DFT (PBEsol) run on LaRu2SiAs in I4mm, -0.5% biaxial strain parallel to (001) (remark: without LO-TO splitting) finished: maximum zone-center phonon frequency (no LO-TO splitting) = 383 1/cm
r2SCAN meta-GGA run on anti-ThCr2Si2-type La2BiO2 finished: volume = 23.7 Å^3/atom
DFT (PBEsol) run on CaRh2B2 in Fddd finished: heat of formation = -0.61 eV per atom
DFT (PBEsol) run on SrPt2Cu3 in P6/mmm finished: volume = 16.5 Å^3/atom
vdW-DF2 run on HfNAt in Pmmn finished: volume = 27.2 Å^3/atom
SCAN run on V2Ir3In in P4/mmm finished: average DOS within approximately ±0.4 eV of the Fermi level = 0.837 states/eV per atom
r2SCAN meta-GGA run on Sc3CoIn2 in P4/mmm, (110) biaxial strain, ε∥ = +2.4%, ε⊥ = 0 finished: magnetic moment = 0.11 μ_B/atom
PET-MAD-S 1.6 (machine-learned potential) run on Li2RaSiSe4 in I-42m finished: volume = 26.7 Å^3/atom
DD-r2SCANH run on Cs3KAuI2Cl in Pm, at the lattice parameters of Cs3RbAuI2Cl finished: computed min. direct gap = 5.456 eV
HSE06 hybrid DFT run on NaSmO2 in I41/amd finished: average DOS within approximately ±0.2 eV of the Fermi level = 0.665 states/eV per atom, spin polarization near EF = 100 %, largest single-site spin moment (m_max) = 4.979 Bohr magnetons
DFT (PBEsol) run on SrIrGe2 in R-3m finished: heat of formation = -0.56 eV per atom
MS-B86bl run on Ca2BeSbBi in Cmc21 (remark: doubtful: it includes the strain energy of another functional's geometry) finished: heat of formation = -0.59 eV per atom
r2SCAN meta-GGA run on Na2AcLuS4 in P2/m finished: harmonic average of the effective mass of holes over crystal directions = 0.713 m_e
MACE-MPA-0 (machine-learned potential) run on BaCu2B2 in I4/mmm finished: heat of formation = 0.31 eV per atom
r2SCAN meta-GGA run on TiZn2 in P-3m1, at the lattice parameters of ScZn2 finished: nearest-neighbor distance averaged over all atoms = 2.767 Å, mean Ti-site bond distance (CN = 14) = 2.979 Å
DFT (PBEsol) run on TiNbO4 in I-4m2 finished: volume = 12.1 Å^3/atom
DFT (PBEsol) run on MgZrZn2 in P4/mmm finished: ρ × λ (directional average) = 11.78 10⁻¹⁶ Ω m², in-plane ρ0 × λ (⊥ c) = 10.67 10⁻¹⁶ Ω m², ρ0λ along c = 14.90 10⁻¹⁶ Ω m², VRH Poisson's ratio = 0.284, longitudinal acoustic velocity (polycrystalline average) = 4.789 km/s, aggregate shear-wave velocity VS = 2.632 km/s
PBEsol+DMFT run on TiPd2 in I4/mmm finished: largest local d moment surviving at long times in the paramagnet = 0.139 Bohr magnetons, largest instantaneous d-shell magnetic moment = 1.589 Bohr magnetons, quasiparticle mass enhancement factor m*/mb = 1.142
PET-OMat-S (machine-learned potential) run on Sc3ZrCu2 in P4/mmm, +1.2% biaxial strain parallel to (001) finished: lowest Γ-point phonon frequency excluding acoustic modes (imaginary reported as negative) = 90.28 1/cm
HSE06 hybrid DFT run on AgPS in Pnma, P = 4.5 GPa finished: longest Ag–X distance (X = first-shell neighbor) = 2.561 Å, relative change in volume ΔV/V0 = -6.586 %
r2SCAN+D3(BJ)-ATM run on Ba2SbNbO6 in C2/m (remark: doubtful) finished: me* = 0.51 m_e
DFT (PBEsol) run on Y2BiO2 in I4/mmm finished: heat of formation = -2.77 eV per atom
optB86b-vdW run on wurtzite cadmium(II) sulfide, -0.75% [1-100] uniaxial strain finished: E(ε) − E(0) = 0.239 meV atom⁻¹, axial stress under uniaxial loading (tensile positive) = -0.321 GPa
DFT (PBEsol) run on zinc-blende MgSe in F-43m, +0.75% biaxial strain in the (111) plane finished: average lattice thermal conductivity at 300 K = 18.75 W m-1 K-1, κph(300 K) perpendicular to the c axis = 19.04 W m-1 K-1, c-axis phonon thermal conductivity κph at T = 300 K = 18.18 W m-1 K-1, directionally averaged lattice thermal conductivity at 300 K without isotope scattering = 20.10 W m-1 K-1
TPSS run on Si in Ia-3 finished: volume = 18.2 Å^3/atom [experimental value: volume 18.26 Å³/atom (diffraction)]
HSE06 hybrid DFT run on ferroelectric lithium metatantalate in R3c, (0001) biaxial strain, ε∥ = +4.5%, ε⊥ = 0 finished: computed VBM–CBM gap = 5.09 eV [experimental value: unstrained LiTaO3 (R3c): band gap 4.53 eV (powder, diffuse reflectance)]
r2SCAN+SOC run on HfMn2S6 in P-3m1 finished: largest single-site spin moment (m_max) = 3.282 Bohr magnetons, largest orbital moment magnitude on any atom = 0.001 Bohr magnetons
MACE-MPA-0 (machine-learned potential) run on CoRh in Amm2 finished: volume = 12.8 Å^3/atom
HSEsol run on Zn3InAl in P63mc (remark: doubtful: the k-mesh, or the interpolation on it, may be too coarse) finished: average DOS within approximately ±0.2 eV of the Fermi level = 0.279 states/eV per atom
DFT-LDA run on Sr3MgO4 in Cmmm (remark: doubtful: it includes the strain energy of another functional's geometry) finished: heat of formation = -2.94 eV per atom
DFT (PBEsol) run on Ti5Ir in P4/mmm (remark: without LO-TO splitting) finished: maximum zone-center phonon frequency (no LO-TO splitting) = 313 1/cm
PET-OMAD-S (machine-learned potential) run on In2B4P3Sb3 in P3m1 finished: K0 = 87 GPa